Calculated properties

r²SCAN+rVV10 predicts that monoclinic C8H8CdN6S2 [P2_1/c] has a N–H nearest-neighbor distance of 1.02 angstrom, a C–H nearest-neighbor distance of 1.08 angstrom, a C–N nearest-neighbor distance of 1.17 angstrom, a C–S nearest-neighbor distance of 1.63 angstrom and a Cd–N nearest-neighbor distance of 2.28 angstrom.
r²SCAN+U predicts that triclinic LaTi11O20 [P-1] has an elastic stiffness C11 of 199 GPa, an elastic stiffness C12 of 98.3 GPa, an elastic stiffness C13 of 127 GPa, an elastic stiffness C22 of 284 GPa, an elastic stiffness C23 of 107 GPa and an elastic stiffness C33 of 249 GPa.
r²SCAN+rVV10 gives monoclinic LaSn3Se6 [P2_1/m] a selenium 4p occupation number per atom of 4.5 and an occupied Se 4p band centre relative to EF of -2.93 eV.
r2SCAN predicts that orthorhombic Ti5Pt6Cu [Immm] has a mean Ti Bader volume of 9.6 Å^3, a mean Pt Bader volume of 20.1 Å^3 and a mean Cu Bader volume of 11.6 Å^3.
r²SCAN shifted to the HSE06 gap gives KBa2BiO5 [Immm] a direct absorption edge (α = 1 μm⁻¹) of 3.31 eV, a calculated absorption threshold measured from the band-gap energy of 0.36 eV, a direct absorption edge (α = 10 μm⁻¹) of 3.81 eV, a 589 nm absorption coefficient due to k-conserving transitions of 0.00 per μm and a η_max of an ideal 0.5 μm thick solar cell (direct transitions only) of 2.3 %.
HSE06 gives orthorhombic Ca2CdO3 [Immm] a calculated band-gap energy of 3.57 eV.
r2SCAN gives rhombohedral La6RhIr2Pt [R3] an absorptive part of the interband relative permittivity at 0.5 eV of 48, an absorptive part of the interband relative permittivity at 0.75 eV of 37, an absorptive part of the interband relative permittivity at 1 eV of 32, an absorptive part of the interband relative permittivity at 1.25 eV of 26, an absorptive part of the interband relative permittivity at 1.5 eV of 21 and an absorptive part of the interband relative permittivity at 2 eV of 12.
r²SCAN+rVV10 predicts that triclinic Pr6RuBr10 [P-1] has an elastic stiffness C45 of 4.0 GPa, an elastic stiffness C46 of -1.8 GPa and an elastic stiffness C56 of -0.3 GPa.
r2SCAN predicts that Ca2OTe [P4/nmm] has a mean atomic volume of 22.9 Å^3/atom.
r2SCAN predicts that tetragonal Sc3TiCo4 [P4/mmm] has a formation energy per atom of -0.33 eV per atom.
r2SCAN gives Sc2Cr4Al3C3 [C2/c] a mean Sc Bader volume of 10.4 Å^3, a mean Cr Bader volume of 11.3 Å^3, a mean Al Bader volume of 17.7 Å^3 and a mean C Bader volume of 11.4 Å^3.
r²SCAN+rVV10 predicts that Tl3Mn2PaSe6 [C2/m] has a largest sphere-integrated spin magnetic moment of 4.38 Bohr magnetons.
r²SCAN+rVV10 gives orthorhombic Rb5SiAs3 [Pnma] a mean atomic volume of 33.8 Å^3/atom. As measured, it has a volume of 34.55 Å³/atom (diffraction).
r²SCAN+rVV10 predicts that triclinic C22H26CdCl2N6O12 [P-1] has a splitting of the top two valence bands of 0.01 eV.
r²SCAN+rVV10 predicts that triclinic C10H14N2O4S [P-1] has an energy above the convex hull of 182 meV atom⁻¹, a cohesive energy of 4.66 eV per atom and a density of 1.45 g/cc.
HSE06 gives orthorhombic SrYAgTe3 [Cmcm] a calculated band-gap energy of 1.44 eV.
r2SCAN gives triclinic CuZn2WO6 [P1] a mean atomic volume of 11.0 Å^3/atom.
r²SCAN+rVV10 predicts that rhombohedral RbPt2Te3 [R-3m] has a tellurium 5p occupation number per atom of 4.3 and an occupied Te 5p band centre relative to the VBM of -3.00 eV.
r²SCAN+rVV10 predicts that monoclinic In7GaBi4 [C2/m] has an abs. cross section per particle volume (small sphere in water, 400–700 nm) of 12 μm²/μm³ and an abs. cross section per particle volume (small sphere in water, 700–1350 nm) of 3.1 μm²/μm³.
HSE06 predicts that tetragonal Tl4USe5 [I4/m] has a calculated band-gap energy of 1.52 eV.
r2SCAN predicts that tetragonal Rh5CuGa4 [P4/mmm] has a formation energy per atom of -0.61 eV per atom.
r2SCAN gives tetragonal Nb2Ga3Al3 [P-4m2] a CIELAB lightness L* of 77, a CIELAB a* of 1, a CIE b* of -1 and a C*ab of 2.
r2SCAN predicts that rhombohedral BaMgAg4Zn2 [R-3m] has an average Bader charge of Ba of 1.21 e, an average Bader charge of Mg of 1.56 e, an average Bader charge of Ag of -0.72 e and an average Bader charge of Zn of 0.06 e.
r²SCAN shifted to the HSE06 gap predicts that Bi3O2(PO4)2 [P-1] has a 589 nm refractive index for polarization 54° off the c-axis of 1.69, an index of refraction at 21° to the a-axis for a wavelength of 589 nm of 2.09 and an index of refraction at 26° to the b-axis for a wavelength of 589 nm of 2.38.